Calculated properties

Calculations on CsSe<sub>3</sub>SnTl [Cmc2<sub>1</sub>] with r²SCAN+rVV10 yield a theoretical E<sub>gap</sub> of 0.4 eV.
Calculations on CrN<sub>2</sub>Ta [P6<sub>3</sub>/mmc] with HSE yield a theoretical E<sub>gap</sub> of 0.0 eV.
Calculations on C<sub>2</sub>LaNaO<sub>6</sub> [Pmc2<sub>1</sub>] with PBE0 yield a theoretical E<sub>gap</sub> of 6.5 eV.
With HSEsol, we obtain for K4ZnP2 [R-3m] a theoretical E<sub>gap</sub> of 1.6 eV.
With GGA-PBE, we obtain for Y6CoTe2 [P-62m] a theoretical E<sub>gap</sub> of 0.0 eV.
Calculations on CuLuSrTe<sub>3</sub> [Cmcm] with HSE yield a theoretical E<sub>gap</sub> of 1.3 eV.
With r²SCAN, we obtain for Fe<sub>2</sub>GdNi<sub>3</sub> [P6/mmm] a theoretical E<sub>gap</sub> of 0.0 eV.
Calculations on Nb2Co3Ga [P63/mmc] (no spin) with r²SCAN yield a theoretical E<sub>gap</sub> of 0.0 eV.
Calculations on spinel CdIn<sub>2</sub>Se<sub>4</sub> with GW (G0W0@r²SCAN) yield a theoretical E<sub>gap</sub> of 1.3 eV. As measured, CdIn2Se4 (P-42m) has a band gap of 1.55 eV (photocurrent spectral response in a photoelectrochemical cell).
Calculations on I<sub>2</sub>KSbSr<sub>2</sub> [P-3m1] with HSE yield a theoretical E<sub>gap</sub> of 1.9 eV.
Calculations on HfP<sub>2</sub>S<sub>2</sub> [P-3m1] with r²SCAN+rVV10 yield a theoretical E<sub>gap</sub> of 0.0 eV.
Calculations on Cs<sub>2</sub>F<sub>6</sub>GaTl [Fm-3m] with GGA-PBEsol yield a theoretical E<sub>gap</sub> of 4.7 eV.
Calculations on Li2Tl2SnTe4 [Fmm2] with HSE yield a theoretical E<sub>gap</sub> of 1.1 eV.
With r²SCAN+D4, we obtain for Br<sub>6</sub>Nb<sub>2</sub>Ti [P-1] a theoretical E<sub>gap</sub> of 0.9 eV.
Calculations on AsNiTi [P-62m] with r²SCAN yield a theoretical E<sub>gap</sub> of 0.0 eV.
With GGA-PBE, we obtain for GeNiPd [P4/nmm] a theoretical E<sub>gap</sub> of 0.0 eV.
Calculations on BaScF5 [P4/nmm] with r²SCAN+rVV10 yield a theoretical E<sub>gap</sub> of 6.0 eV.
Calculations on α-O<sub>4</sub>SiTh with HSE yield a theoretical E<sub>gap</sub> of 6.9 eV.
With r²SCAN, we obtain for Lu3AuN [Pm-3m] a theoretical E<sub>gap</sub> of 0.0 eV.
With GW (G0W0@HSE06), we obtain for K4As2O7Br2 [C2] a theoretical E<sub>gap</sub> of 4.8 eV.
With r²SCAN+rVV10, we obtain for KS<sub>2</sub>Sc [R-3m] a theoretical E<sub>gap</sub> of 2.1 eV.
With r²SCAN+D4, we obtain for B<sub>2</sub>P<sub>6</sub>S<sub>12</sub> [P-1] a theoretical E<sub>gap</sub> of 1.8 eV.
Calculations on marcasite P<sub>2</sub>Ru with DD-r²SCANH with spin-orbit coupling yield a theoretical E<sub>gap</sub> of 0.9 eV. As measured, it has an optical gap of 0.8 eV (single crystal, 298 K, contains 0.85 wt% Sn from flux, optical absorption edge).
With r²SCAN, we obtain for Ag<sub>2</sub>CaF<sub>8</sub> [I422] a theoretical E<sub>gap</sub> of 1.8 eV.
Calculations on GeI<sub>2</sub> [P6<sub>3</sub>mc] with HSE yield a theoretical E<sub>gap</sub> of 2.6 eV. As measured, GeI2 (P-3m1) has a band gap of 2.59 eV (optical measurement).
With HSE, we obtain for AgCuF<sub>6</sub>K<sub>2</sub> [P4/mbm] a theoretical E<sub>gap</sub> of 0.5 eV.
With r²SCAN, we obtain for B<sub>2</sub>Ni<sub>3</sub>Zn [C2/m] a theoretical E<sub>gap</sub> of 0.0 eV.
Calculations on Na2PdAs2 [Cmcm] with r²SCAN+rVV10 yield a theoretical E<sub>gap</sub> of 0.3 eV.
With HSE, we obtain for O<sub>6</sub>Sc<sub>2</sub>Te [P4<sub>2</sub>/mnm] a theoretical E<sub>gap</sub> of 4.3 eV.
Calculations on BaAl2NF5 [Immm] with HSE yield a theoretical E<sub>gap</sub> of 2.7 eV.
With r²SCAN+D4, we obtain for C<sub>2</sub>H<sub>4</sub>N<sub>3</sub>S<sub>2</sub>Cl [P-1] a theoretical E<sub>gap</sub> of 2.7 eV.
With evGW0, we obtain for Sr2NCl [R-3m] a theoretical E<sub>gap</sub> of 3.4 eV.